Computed values

r²SCAN predicts that rhombohedral Ba2SnI6 (R-3m) (on the lattice of Sr2SnI6) has a calculated lowest direct bandgap of 2.332 eV.
GGA-PBEsol gives tetragonal UAsTe (I4/mmm) an E_form of -0.6 eV per atom.
r2SCAN+rVV10 gives trigonal Zr2HfS2Se4 (P3m1) (+1.5% biaxial strain in the (0001) plane) a median ħω of optical transitions of 3.868 eV, an E(ε) − E(0) of 4.924 meV atom⁻¹ and an average in-plane stress (tensile positive) of 2.154 GPa.
DFT-LDA gives rhombohedral MgSc2S4 (R-3m) (+1.8% shear strain between [11-20] and [1-100]) a calculated lowest direct bandgap of 2.154 eV. When unstrained MgSc2S4 (Fd-3m) is measured, the band gap is 3.0 eV (powder, 300 K, optical).
GGA-PBEsol predicts that rhombohedral Zr4WN5 (R-3m) has an E_form of -1.6 eV per atom.
BEEF-vdW predicts that tetragonal Zr4TaN4 (I4/m) (+3% biaxial strain in the (001) plane, other dimensions held) has a DOS within ~0.2 eV of E_F of 0.379 states/eV per atom, an E(ε) − E(0) of 39.16 meV atom⁻¹ and an average in-plane stress (tensile positive) of 14.88 GPa.
HSE gives tetragonal Ba2AgIn4Al3 (P-4m2) a lowest q = 0 optical phonon frequency ν_opt (minus sign if imaginary) of 26.36 cm-1.
PET-OMat-S (machine-learned potential) predicts that Sc4BiSe3 (Pmmm) (+1.2% uniaxial strain along [010]) has a volume per atom of 23 Å3/atom.
rev-vdW-DF2 gives BaSr2S3 (C2/m) a volume per atom of 30 Å3/atom.
GGA-PBEsol gives tetragonal Mn2CuGa (P4/mmm) a net magnetization of 1.4 Bohr magnetons per atom.
SevenNet-l3i5 (machine-learned potential) predicts that tetragonal NiBiNO (P4/nmm) (at 12 GPa) has a volume per atom of 13 Å3/atom.
LAK predicts that HfRhAgSn (F-43m) (on the lattice of TiRhAgSn) has a DOS within ~0.2 eV of E_F of 0.147 states/eV per atom.
HSE predicts that Co4Pd5In (P4/mmm) (remark: doubtful: the cell isn't fully relaxed) has a volume per atom of 15 Å3/atom.
SevenNet-0 (machine-learned potential) predicts that monoclinic InSeO3Cl (P21/m) (remark: without LO-TO splitting) has a highest Γ-point phonon frequency of 776 cm-1.
GGA-PBEsol predicts that monoclinic Ba4AlInSn2P2 (Pm) has a calculated density of 4.782 g/cm3, a mean distance to the closest neighbouring atom of 2.750 angstrom, an a-axis lattice constant of 7.945 angstrom, a unit cell dimension b of 4.635 angstrom, a lattice parameter c of 9.733 angstrom and an angle between the a and c axes of the conventional cell of 106.4 deg.
r²SCAN gives tetragonal Y3Ta2N5O2 (I4/mmm) (at 5 GPa) a volume per atom of 13 Å3/atom.
r²SCAN gives orthorhombic LiNiNO4 (Pnma) a highest spin magnetic moment among all atomic sites of 1.660 Bohr magnetons.
r²SCAN gives Zr4VMo5Ir2 (Amm2) an a-axis lattice constant of 8.987 angstrom, a unit cell dimension b of 5.217 angstrom, a lattice parameter c of 8.986 angstrom, a calculated density of 10.09 g/cm3, a mean distance to the closest neighbouring atom of 2.712 angstrom and a shortest Zr–neighbor distance in the first coordination shell of 2.991 angstrom.
GGA-PBEsol predicts that trigonal Hg2Cd6S7Se (P3m1) has an E_form of -0.5 eV per atom.
MACE-MPA-0 (machine-learned potential) gives hexagonal Cr4GeC2As (P-6m2) a stiffness matrix element C44 of 34.71 GPa, a Poisson's ratio ν_H in the Hill approximation of 0.347, a polycrystalline P-wave velocity of 5.631 km s⁻¹, a transverse wave speed c_T in a polycrystalline solid of 2.723 km s⁻¹ and a Debye temperature Θ_D from the average sound velocity of 408.0 K.
GGA-PBEsol gives tetragonal Ir2Ni2GeSi (P4mm) an E_form of -0.4 eV per atom.
TM gives Ca2YSe3 (P-3m1) (on the lattice of Ca2YS3) a DOS within ~0.2 eV of E_F of 0.205 states/eV per atom.
HSE predicts that trigonal Ni2Cu4Al9 (P-3m1) (remark: doubtful: it includes the strain energy of another functional's geometry) has an E_form of -0.4 eV per atom.
TASK gives tetragonal GdNiO2 (P4/mmm) (at 12 GPa) a DOS within ~0.2 eV of E_F of 0.150 states/eV per atom, a spin polarisation near the Fermi level of 21.89 % and a highest spin magnetic moment among all atomic sites of 6.763 Bohr magnetons.
GGA-PBEsol predicts that trigonal SrCa2Te3 (P-3m1) has a lowest q = 0 optical phonon frequency ν_opt (minus sign if imaginary) of 68.85 cm-1, an energy at which optical absorption first reaches 10 per micrometre of 2.513 eV, a reflectivity at 589 nm of 27.02 %, a 589 nm refractive index of 3.165, an absorption index k at 589 nm of 0.000 and a 193 nm refractive index of 1.731.
HSE predicts that monoclinic Mn2CrTe6 (C2/m) (on the lattice of V2CrTe6) has a calculated band gap of 0.0 eV.
PET-OMAD-S (machine-learned potential) gives rhombohedral Al5N2As2Sb (R3m) a modulus of rigidity (Hill average) of 28.63 GPa, a polycrystalline Young's modulus (Hill) of 76.41 GPa, a stiffness matrix element C11 of 96.75 GPa, a stiffness matrix element C12 of 48.05 GPa, a stiffness matrix element C13 of 65.78 GPa and a stiffness matrix element C33 of 184.6 GPa.
SevenNet-0 (machine-learned potential) predicts that tetragonal CoNi8 (I4/mmm) has an E_form of 0.0 eV per atom.
rev-vdW-DF2 gives monoclinic C6H4ClNO (P21) (+1% biaxial strain in the (100) plane) (remark: doubtful) an electron band mass of 3.92 mₑ.
DD-RSH-CAM gives monoclinic Ta2SnO6 (C2/m) a calculated band gap of 3.7 eV.
r²SCAN gives MgCo2O3 (Cmmm) a DOS within ~0.2 eV of E_F of 0.635 states/eV per atom, a spin polarisation near the Fermi level of -74.11 % and a highest spin magnetic moment among all atomic sites of 2.187 Bohr magnetons.
HSE12s gives hexagonal MoIr7 (P-6m2) a DOS within ~0.2 eV of E_F of 0.690 states/eV per atom.